DFT results

Calculations on Pt with SCAN yield a cell volume per atom of 15 Å³ per atom. Experimentally, it has a volume of 15.09 Å³/atom (diffraction).
Calculations on bixbyite In<sub>2</sub>O<sub>3</sub> with hybrid DFT (HSE06) yield a cell volume per atom of 13 Å³ per atom. Experimentally, it has a volume of 12.94 Å³/atom (diffraction).